DFT results

Within PBE, SnGeN2 (I-42d) is found to have a lattice constant a of 5.581 Å, a lattice constant c of 7.619 Å, a density of 6.140 g/cm³, a mean distance to the nearest neighbour of 2.064 Å, a shortest distance from Ge to its first shell of neighbours of 1.897 Å and a longest distance from Ge to its first shell of neighbours of 1.897 Å.

Experiment gives Rb2Se (cubic, Fm-3m) at ambient pressure a = 8.01 Å and a density of 3.22 g/cm³ (298 K). Within r²SCAN, antifluorite Rb2Se (Fm-3m) (at 2 GPa) is found to have a lattice constant a of 7.780 Å, a density of 3.525 g/cm³, a mean distance to the nearest neighbour of 3.369 Å, a shortest distance from Se to its first shell of neighbours of 3.369 Å, a longest distance from Se to its first shell of neighbours of 3.369 Å and a change in volume of -9.816 %.

Li3Cr3TiO8 (C2/m) was studied in PBE+U, where its lattice constant a equals 10.23 Å, its lattice constant b equals 5.938 Å, its lattice constant c equals 5.987 Å and its β of the conventional cell equals 124.9 °.

Within LDA, NaNbSeS (P-6m2) (-0.75% uniaxial strain along [0001]) is found to have a lattice constant a of 3.414 Å, a lattice constant c of 14.25 Å, a density of 5.240 g/cm³, a mean distance to the nearest neighbour of 2.582 Å, a shortest distance from Na to its first shell of neighbours of 2.752 Å and a longest distance from Na to its first shell of neighbours of 2.843 Å.

monoclinic Sr$_{2}$RuNbO$_{6}$ (C2/m) (+1.6% biaxial strain in the (001) plane) was studied in PBEsol, where its lattice constant a equals 9.836 Å, its lattice constant b equals 5.668 Å, its lattice constant c equals 5.580 Å, its density equals 6.155 g/cm³, its mean distance to the nearest neighbour equals 2.109 Å and its shortest distance from Sr to its first shell of neighbours equals 2.603 Å.

As measured, unstrained GdZnPO (R-3m) has a = 3.918, c = 30.531 Å (single crystal, 300 K, single-crystal X-ray diffraction). GdZnPO (R-3m) (+0.5% uniaxial strain along [1-100]) was studied in PBEsol, where its lattice constant a equals 3.894 Å, its lattice constant c equals 30.15 Å, its density equals 6.808 g/cm³, its mean distance to the nearest neighbour equals 2.320 Å, its shortest distance from P to its first shell of neighbours equals 2.364 Å and its longest distance from P to its first shell of neighbours equals 2.519 Å.

Ga7AlP3As5 (Cm) (-3% uniaxial strain along [001]) was studied in PBE, where its lattice constant a equals 26.29 Å, its lattice constant b equals 4.039 Å, its lattice constant c equals 6.713 Å, its density equals 4.589 g/cm³, its mean distance to the nearest neighbour equals 2.405 Å and its shortest distance from As to its first shell of neighbours equals 2.428 Å.

Measurements on unstrained Rh2O3 (R-3c) find a = 5.108, c = 13.81 Å (powder). Measurements on unstrained Rh2O3 (rhombohedral, R-3c) find a density of 8.2 g/cm³. Rh2O3 (R-3c) (+0.8% biaxial strain in the (0001) plane) was studied in PBE, where its lattice constant a equals 5.217 Å, its lattice constant c equals 13.89 Å, its density equals 7.726 g/cm³, its mean distance to the nearest neighbour equals 2.057 Å, its shortest distance from O to its first shell of neighbours equals 2.057 Å and its longest distance from O to its first shell of neighbours equals 2.087 Å.

triclinic Sb$_{4}$SeTe$_{5}$ (P1) was studied in r2SCAN+D3(BJ), where its lattice constant a equals 4.238 Å, its lattice constant b equals 7.338 Å, its lattice constant c equals 10.51 Å, its density equals 6.289 g/cm³, its mean distance to the nearest neighbour equals 2.954 Å and its shortest distance from Se to its first shell of neighbours equals 2.760 Å.

Within r²SCAN, trigonal CoCuSn$_{2}$ (P-3m1) (-1.5% biaxial strain in the (11-20) plane) is found to have a lattice constant a of 3.969 Å, a lattice constant c of 5.010 Å, a density of 8.609 g/cm³, a mean distance to the nearest neighbour of 2.538 Å, a shortest distance from Co to its first shell of neighbours of 2.505 Å and a longest distance from Co to its first shell of neighbours of 2.580 Å.

Within PBEsol, orthorhombic Ni$_{2}$GeSi (Pmc2$_{1}$) is found to have a lattice constant a of 3.387 Å, a lattice constant b of 5.640 Å, a lattice constant c of 5.223 Å, a density of 7.258 g/cm³, a mean distance to the nearest neighbour of 2.292 Å and a shortest distance from Si to its first shell of neighbours of 2.268 Å.

monoclinic Ag$_{2}$HgSiO$_{4}$ (Pc) was studied in PBEsol, where its lattice constant a equals 5.395 Å, its lattice constant b equals 6.181 Å, its lattice constant c equals 8.546 Å, its density equals 7.533 g/cm³, its mean distance to the nearest neighbour equals 1.882 Å and its β of the conventional cell equals 128.1 °.